At the PET-OMat-S (machine-learned potential) level, zinc-blende CdTe in F-43m (+3% uniaxial strain along [110]) (remark: doubtful) shows a Tr(κ_L)/3 at 300 K of 5.351 W/(m·K) and a κ_l,avg (300 K, no isotope scattering) of 5.435 W/(m·K). When unstrained CdTe (F-43m) is measured, the thermal conductivity is 7.5 W/(m K) (300 K).
At the PET-MAD-S 1.6 (machine-learned potential) level, ordered AlP0.5Sb0.5 in R3m (at 4 GPa) shows a Tr(κ_L)/3 at 300 K of 19.77 W/(m·K), a κ_ph(300 K) perpendicular to the c axis of 24.62 W/(m·K) and a κ_l,avg (300 K, no isotope scattering) of 19.92 W/(m·K).